Calculated properties

When lithium gallium disulfide (11-20) (R3m) (film 7.2 angstroms in thickness) is calculated with HSE06@PBE, the calculated band-gap energy is 4.03 eV. Experiment gives LiGaS2 (Pna21) an optical gap of 4.02 eV (at 80 K, from a Tauc plot of absorption, on a single crystal). When Ga2Al3Sb4As (11-20) (R3m) (film 8.7 angstroms in thickness) is calculated with PBEsol+D3(BJ), the conduction band minimum below the vacuum level is 3.94 eV. When a neutral O interstitial (O_i) in PbRu3O8 (Cmmm) (24-site supercell) is calculated with PBE, the maximum host-atom displacement is 0.747 Å. We ran PET-OMat-S (machine-learned potential) on W2MoSi6 (001) (C222) (film 6.6 angstroms in thickness) and found that its E_surf is 1.81 J m⁻².